[r²SCAN] AgCuPS4 (I-4), As substituting for P, 1 in 5: lattice constant a = 5.922 Å, lattice constant c = 8.698 Å, mean distance from the doped site to its 4 nearest neighbours = 2.187 Å, change in volume per atom = 0.751 %
[GGA-PBEsol] cinnabar CdTe, Ru_Cd defect, 1 in 12: lattice constant a = 4.487 Å, lattice constant c = 10.19 Å, mean distance from the doped site to its 4 nearest neighbours = 2.610 Å, change in volume per atom = -2.156 %
[r²SCAN] V5Ru6Si (Cmmm): lattice constant a = 4.177 Å, lattice constant b = 12.73 Å, lattice constant c = 5.923 Å, density = 9.373 g/cm³, mean distance to the nearest neighbour = 2.532 Å, shortest distance between two atoms = 2.506 Å
[r²SCAN+D3(BJ)] AgNCO (Cmcm), Na substituting for Ag, 8.33% Na: lattice constant a = 3.797 Å, lattice constant b = 10.70 Å, lattice constant c = 5.853 Å, mean distance from the doped site to its 2 nearest neighbours = 2.380 Å, change in volume per atom = 1.223 %
[HSE06] post-perovskite MgGeO3 (Cmcm, #63), Pt_Ge defect, 1 in 6: lattice constant a = 2.840 Å, lattice constant b = 9.387 Å, lattice constant c = 6.973 Å, mean distance from the doped site to its 6 nearest neighbours = 1.996 Å, change in volume per atom = 2.499 %
[r²SCAN] rhombohedral SnPbSSe (R-3m, #166): lattice constant a = 4.240 Å, lattice constant c = 41.55 Å, density = 6.730 g/cm³, mean distance to the nearest neighbour = 2.973 Å, shortest distance between two atoms = 2.928 Å
[r²SCAN] monoclinic Al2Ga2Sr3 (C2/m, #12), Cd_Al defect, 1 in 8: lattice constant a = 12.06 Å, lattice constant b = 4.504 Å, lattice constant c = 8.577 Å, mean distance from the doped site to its 3 nearest neighbours = 2.705 Å, change in volume per atom = 0.763 %
[GGA-PBEsol] cubic SnNiMn (F-43m, #216), Fe_Ni defect, 1 in 8 (remark: doubtful): lattice constant a = 5.783 Å, mean distance from the doped site to its 8 nearest neighbours = 2.501 Å, change in volume per atom = -0.030 %
[r²SCAN] 15R-SiC, Cr_Si defect (site 5 of 5), 1 in 35: lattice constant a = 3.083 Å, lattice constant c = 37.82 Å, mean distance from the doped site to its 4 nearest neighbours = 1.950 Å, change in volume per atom = 0.405 %
[r²SCAN] monoclinic Al9NbTi2 (C2/m, #12): lattice constant a = 9.395 Å, lattice constant b = 3.822 Å, lattice constant c = 11.47 Å
[r²SCAN] hexagonal InAuTi4C2 (P-6m2, #187), Pb_In defect, 1 in 4: lattice constant a = 3.108 Å, lattice constant c = 13.85 Å, mean distance from the doped site to its 12 nearest neighbours = 3.066 Å, change in volume per atom = 0.397 %
[r²SCAN] orthorhombic In3NP2 (Cmc2_1, #36): lattice constant a = 3.941 Å, lattice constant b = 20.54 Å, lattice constant c = 6.493 Å, density = 5.313 g/cm³, mean distance to the nearest neighbour = 2.306 Å, shortest distance between two atoms = 2.175 Å
[r²SCAN] monoclinic Al2GaPSb2 (Cm, #8): lattice constant a = 7.257 Å, lattice constant b = 12.58 Å, lattice constant c = 4.197 Å
[r²SCAN] cubic W (Pm-3n, #223), Mg_W defect (12-fold site), 1 in 32: lattice constant a = 5.052 Å, mean distance from the doped site to its 12 nearest neighbours = 2.833 Å, change in volume per atom = -0.112 %
[r²SCAN] tetragonal GaPd3Ca2Ge4 (P-4m2, #115), Cd_Ga defect, 1 in 4: lattice constant a = 4.200 Å, lattice constant c = 10.79 Å, mean distance from the doped site to its 4 nearest neighbours = 2.678 Å, change in volume per atom = 0.942 %
[r²SCAN] SnGe2Si5 (P-42m): lattice constant a = 5.637 Å, lattice constant c = 5.630 Å
[r²SCAN] orthorhombic PbCaSr (Pnma, #62): lattice constant a = 8.515 Å, lattice constant b = 5.212 Å, lattice constant c = 9.659 Å [measured: a = 8.509, b = 5.189, c = 9.74 Å (diffraction, on the paper's own axes)]
[GGA-PBEsol] AgAuYMg, film, in (110) orientation,, about 7 Å thick: lattice constant a = 4.850 Å, lattice constant b = 6.859 Å, mean distance to the nearest neighbour = 2.872 Å, height between the outermost atoms = 4.964 Å
[HSE06] monoclinic SiO2 (C2/c, #15), substitutional vanadium on the Si site (site 1 of 2), 4.17% V: lattice constant a = 14.04 Å, lattice constant b = 5.005 Å, lattice constant c = 8.938 Å, mean distance from the doped site to its 4 nearest neighbours = 1.759 Å, change in volume per atom = 0.665 %
[r²SCAN] monoclinic Hg4Cd4S5Te3 (Pm, #6): lattice constant a = 7.527 Å, lattice constant b = 4.349 Å, lattice constant c = 14.47 Å
[GGA-PBEsol] Y6UO12 (R-3), S substituting for O (4-fold site), 1 in 24: lattice constant a = 9.971 Å, lattice constant c = 9.303 Å, mean distance from the doped site to its 4 nearest neighbours = 2.578 Å, change in volume per atom = 2.503 %
[r²SCAN] cubic Ru6Hf2C (Fm-3m, #225), N_C defect, 1 in 4: lattice constant a = 7.963 Å, mean distance from the doped site to its 6 nearest neighbours = 2.036 Å, change in volume per atom = -0.076 %
[r²SCAN] PtPd5Cu6 (C2/m), Ag substituting for Cu (next to 6 Pd and 2 Pt), 1 in 18: lattice constant a = 4.245 Å, lattice constant b = 12.73 Å, lattice constant c = 5.962 Å, mean distance from the doped site to its 8 nearest neighbours = 2.689 Å, change in volume per atom = 1.328 %
[r²SCAN] monoclinic In3Ag2Au3 (C2/m, #12), Pb_In defect (next to 4 Ag and 6 Au), 1 in 9: lattice constant a = 9.355 Å, lattice constant b = 3.713 Å, lattice constant c = 9.473 Å, mean distance from the doped site to its 10 nearest neighbours = 3.062 Å, change in volume per atom = 1.717 %
[HSE06] triclinic CaHCl2 (P-1, #2), Se_Cl defect (site 1 of 2), 1 in 20: lattice constant a = 4.154 Å, lattice constant b = 7.200 Å, lattice constant c = 9.651 Å, mean distance from the doped site to its 3 nearest neighbours = 2.920 Å, change in volume per atom = 5.255 %
[r²SCAN] triclinic SnSi6C2Ge5 (P1, #1): lattice constant a = 3.702 Å, lattice constant b = 6.500 Å, lattice constant c = 11.14 Å
[HSE06] orthorhombic Cu2LiKCl4 (I222, #23): lattice constant a = 6.473 Å, lattice constant b = 7.594 Å, lattice constant c = 8.197 Å, density = 2.596 g/cm³, mean distance to the nearest neighbour = 2.327 Å
[GGA-PBEsol] RuRh2Co2 (P3m1), Au substituting for Co (next to 9 Co and 3 Rh), 25% Au: lattice constant a = 2.668 Å, lattice constant c = 21.18 Å, mean distance from the doped site to its 12 nearest neighbours = 2.734 Å, change in volume per atom = 5.279 %
[r²SCAN] Rb2PdSe2 (Immm): lattice constant a = 3.806 Å, lattice constant b = 7.666 Å, lattice constant c = 10.15 Å, density = 4.882 g/cm³, mean distance to the nearest neighbour = 2.904 Å, shortest distance between two atoms = 2.506 Å
[r²SCAN] tetragonal Ru4VSc3 (P4/mmm, #123): lattice constant a = 3.121 Å, lattice constant c = 12.73 Å
[HSE06] monoclinic GaIn3S4 (Pm, #6), Te_S defect (site 4 of 4), 1 in 16: lattice constant a = 5.139 Å, lattice constant b = 3.899 Å, lattice constant c = 10.30 Å, mean distance from the doped site to its 3 nearest neighbours = 2.736 Å, change in volume per atom = 3.171 %
[r²SCAN] monoclinic Sc4PAsSb2 (P2/m, #10), Se_As defect, 1 in 4: lattice constant a = 6.853 Å, lattice constant b = 3.956 Å, lattice constant c = 6.984 Å, mean distance from the doped site to its 6 nearest neighbours = 2.792 Å, change in volume per atom = -0.004 %